DFT results

NaTiSi2O6 pyroxene (C2/c), -0.75% strain applied along the [100] axis by PBE → volume 11.1 Å³/atom [measured: unstrained NaTiSi2O6 (C2/c): volume 10.93 Å³/atom (220 K, diffraction)]
rhombohedral ordered Sc0.5Al0.5N (R-3m) by PBEsol → modulus of rigidity (Hill average) 160.2 GPa, Hill-averaged Young's modulus 390.9 GPa, elastic tensor component C11 474.7 GPa, elastic tensor component C12 127.6 GPa, elastic tensor component C13 95.15 GPa
orthorhombic Er2MnGe3 (Fddd) by PBE → volume 20.0 Å³/atom
CoPd (R-3m), at 1.5 GPa by r2SCAN → magnetic moment per atom 1.10 μ_B/atom [measured: CoPd (Fm-3m) at ambient pressure: saturation moment per atom 1.16 μB (extrapolated to 0 K and infinite field, magnetic induction)]
CuInAsCl, atomically thin sheet by PBE (remark: doubtful) → work function Φ 4.51 eV
Y3Sc2InN6 (Cm), +1% biaxial strain in the (001) plane by SevenNet-l3i5 (machine-learned potential) → volume 13.7 Å³/atom
18R-zinc monosulfide, ε_biax = +1% in the (0001) plane by PET-MAD-S 1.6 (machine-learned potential) → volume 19.9 Å³/atom [measured: unstrained ZnS (8-layer polytype, P63mc): volume 19.71 Å³/atom (diffraction)]
tetragonal ordered Ta0.5Nb0.5Co3 (P4/mmm), ε_biax = -0.8% in the (001) plane by LDA → density of states within about 0.2 eV of the Fermi energy 1.026 states/eV per atom